Calculated properties

Hf2NTl (space group P6_3/mmc, hexagonal) | HSE06 | calculated energy gap: 0.0 eV
B6TaZr2 (space group P6/mmm, hexagonal), face: (0 0 1) | r²SCAN | surface energy of the most stable (001) termination: 3.29 J/m2
IrSi7O16 (space group C2) | r²SCAN | lowest zone-centre optical mode frequency: 34 1/cm
Ag2YZn3 (space group P6/mmm, hexagonal) | r²SCAN | atomic volume: 18 Å³ per atom
CeMnO4Rb2 (space group P2/m, monoclinic) | r2SCAN+U | net magnetization: 0.0 μB per atom
CaGd4O7 (space group P-1, triclinic) | an estimate of Ce³⁺'s light (PBEsol ΔSCF and a learned potential's force constants, scaled to measurement) | estimated Eem (Ce³⁺, 5d→4f): 2.48 eV
BeCdP4Sn2 (space group I-4, tetragonal) | r2SCAN+rVV10 | mass density: 4.49 g/cc | energy relative to competing phases: 23 meV per atom | E_coh: 3.49 eV atom⁻¹
Ga3La3Pt8 (space group C2/m, monoclinic) | r2SCAN+rVV10 | mass density: 13.46 g/cc | energy relative to competing phases: 1 meV per atom | E_coh: 6.10 eV atom⁻¹ | total density of states (TDOS) at EF: 0.33 per eV per atom
Y4PtO4(PO4)3 (space group P1) | r²SCAN (remark: the magnetic order is undecided) | net magnetization: 0.0 μB per atom
wurtz-stannite Ag2CdGeS4, (110) surface | r²SCAN | surface energy σ: 0.3 J/m2
BGa31O48 (space group P1, triclinic), (111) surface | r²SCAN | surface energy σ: 1.3 J/m2
Ba5Bi2O2 (space group Pnma), (011) surface | r²SCAN | surface energy σ: 0.5 J/m2